LDA run on AlCNi3 (Pm-3m, cubic), -2.25% biaxial strain in the (001) plane finished: V/N = 10 Å³ per atom
HSE run on CdSnS2 (P-6m2, hexagonal), on the lattice of SnHgS2 finished: computed VBM–CBM gap = 1.0 eV
GGA-PBEsol run on CrLiS2 (P-3m1, trigonal), on the lattice of LiTiS2 finished: largest atomic spin magnetic moment = 2.825 μB; vs experimental value: unstrained CrLiS2 (P-3m1): ordered moment 2.26 μB (powder, for Cr, neutron diffraction)
GGA-PBEsol run on HfMoO5 (Pm) finished: lattice parameter along the a axis = 3.921 angstrom, length of lattice vector b = 3.759 angstrom, lattice constant c = 6.460 angstrom, crystallographic density Dx = 6.247 g cm⁻³, mean nearest-neighbor separation = 1.877 angstrom
GGA-PBE run on Mn6AlGaC2 (P4/mmm), on the lattice of Mn6InGaC2 finished: density of states within about 0.2 eV of the Fermi energy = 0.735 states/eV per atom, spin polarization near EF = -39.11 %, largest atomic spin magnetic moment = 2.574 μB
LDA run on W2HfS3Se3, two-dimensional structure, +0.5% biaxial strain in its plane (remark: doubtful) finished: ionization energy = 5.8 eV
MACE-MPA-0 (machine-learned potential) run on Ga6P5As (Pmm2), +0.8% biaxial strain in the (100) plane finished: strain energy Es = 1.325 meV atom⁻¹, average in-plane normal stress (+ tensile, − compressive) = 1.244 GPa
MACE-MPA-0 (machine-learned potential) run on PbBa (Cmcm, orthorhombic), -0.8% biaxial strain in the (001) plane finished: V/N = 42 Å³ per atom
SevenNet-l3i5+D3(BJ) (machine-learned potential) run on MgZn2O3 (Cmc21), Cmc21 order with 56% unlike pairs finished: formation energy = -1.9 eV atom⁻¹
r²SCAN+rVV10 run on HfSi3C4 (P3m1, trigonal) (remark: doubtful) finished: effective mass of electrons = 0.81 m_0
PET-OMAD-S (machine-learned potential) run on Zr2CS MAX phase (P63/mmc) finished: V/N = 15 Å³ per atom; vs experimental value: volume 15.12 Å³/atom (diffraction)
GGA-PBEsol run on MoTe4Br, two-dimensional structure, -1% uniaxial strain in its plane, at right angles to a shortest lattice vector finished: lattice parameter along the a axis = 6.770 angstrom, length of lattice vector b = 15.55 angstrom, mean nearest-neighbor separation = 2.752 angstrom, thickness between the outermost atoms = 4.554 angstrom, minimum first-shell distance around Te = 2.696 angstrom, longest Te–X distance (X = first-shell neighbor) = 2.950 angstrom
r²SCAN run on Ga6P2As3Sb (Cm, monoclinic), +4.5% shear strain between [100] and [010] finished: mean nearest-neighbor separation = 2.415 angstrom, minimum first-shell distance around P = 2.357 angstrom, longest P–X distance (X = first-shell neighbor) = 2.446 angstrom
GGA-PBEsol run on Cr2GaCuSe6 (R3, rhombohedral) finished: magnetic moment per atom = 0.4 μB/atom
GGA-PBE run on CrMoW2N4 (Cm, monoclinic), -0.75% biaxial strain in the (100) plane (remark: doubtful) finished: longest Cr–X distance (X = first-shell neighbor) = 2.170 angstrom, out-of-plane strain normal to (100) = 0.433 %
Tersoff (force field) run on Ge3Si (P-4m2), +1.5% uniaxial strain along [100] (remark: without LO-TO splitting) finished: highest optical phonon frequency at Γ = 431 cm⁻¹
HSE06@PBE run on tungsten ditelluride, two-dimensional structure finished: computed VBM–CBM gap = 1.4 eV
PET-OMAD-S (machine-learned potential) run on W2CTa (R-3m, rhombohedral) finished: formation energy = 0.0 eV atom⁻¹
GGA-PBEsol run on Re3Fe3Pt2 (Amm2), -1.5% uniaxial strain along [001] finished: lattice parameter along the a axis = 4.240 angstrom, length of lattice vector b = 5.429 angstrom, lattice constant c = 9.106 angstrom, crystallographic density Dx = 17.69 g cm⁻³, mean nearest-neighbor separation = 2.522 angstrom, minimum first-shell distance around Pt = 2.578 angstrom
SevenNet-l3i5 (machine-learned potential) run on MnCoNiPb (F-43m) finished: G_VRH = 32.11 GPa, E_Hill = 88.80 GPa, elastic modulus C11 = 138.7 GPa, elastic modulus C12 = 120.1 GPa, elastic modulus C44 = 68.71 GPa, polycrystalline Poisson's ratio ν (Hill average) = 0.383
HSE run on Pb5STe4 (I4/mmm, tetragonal), +2% biaxial strain in the (001) plane finished: computed smallest valence-to-conduction band gap at the same k-point = 0.857 eV
r²SCAN run on HfZrO4 (P-4m2), +4.5% shear strain between [001] and [110] finished: min. optical phonon freq. at Γ (imag. as negative) = 93.22 cm⁻¹
PBE0@PBE run on AgRb2SbCl6 (Fm-3m, cubic), -2.4% biaxial strain in the (111) plane finished: computed VBM–CBM gap = 2.8 eV
r²SCAN run on Al5P4As (I-4, tetragonal), +2.4% uniaxial strain along [001], other dimensions held finished: mean nearest-neighbor separation = 2.396 angstrom, minimum first-shell distance around Al = 2.388 angstrom, longest Al–X distance (X = first-shell neighbor) = 2.462 angstrom
GGA-PBEsol run on Ga3AlN4 (P3m1) finished: lattice parameter along the a axis = 3.164 angstrom, lattice constant c = 10.28 angstrom, crystallographic density Dx = 5.445 g cm⁻³, mean nearest-neighbor separation = 1.924 angstrom, minimum first-shell distance around Al = 1.896 angstrom, longest Al–X distance (X = first-shell neighbor) = 1.915 angstrom
LDA run on C15 Mo2Zr, -1.6% uniaxial strain along [110] finished: computed VBM–CBM gap = 0.0 eV; vs experimental value: unstrained Mo2Zr (Laves, Fd-3m): band gap 0 eV (a metal, no gap)
WC run on germanium monosulfide, two-dimensional structure finished: electron affinity (EA) = 3.3 eV
HSE06@PBE run on lanthanum yttrium oxide (P3m1, trigonal), +2.4% uniaxial strain along [1-100] finished: computed smallest valence-to-conduction band gap at the same k-point = 6.255 eV
rVV10 run on ReMoTe4 (P-6m2, hexagonal) finished: crystallographic density Dx = 8.175 g cm⁻³, mean nearest-neighbor separation = 2.753 angstrom, lattice parameter along the a axis = 3.662 angstrom, lattice constant c = 13.86 angstrom, ⟨dNN⟩ (Te site, 3-fold coordination) = 2.753 angstrom
SevenNet-l3i5 (machine-learned potential) run on WTaC2 (P4/mmm, tetragonal), +2.4% biaxial strain in the (001) plane finished: V/N = 11 Å³ per atom
r²SCAN run on Mo2SSe3, two-dimensional structure, +0.8% biaxial strain in its plane finished: mean nearest-neighbor separation = 2.474 angstrom, thickness between the outermost atoms = 3.347 angstrom, minimum first-shell distance around Se = 2.531 angstrom, longest Se–X distance (X = first-shell neighbor) = 2.548 angstrom
LDA run on domeykite (tricopper arsenide), -2.25% uniaxial strain along [001], other dimensions held finished: mean nearest-neighbor separation = 2.363 angstrom, minimum first-shell distance around As = 2.359 angstrom, longest As–X distance (X = first-shell neighbor) = 2.534 angstrom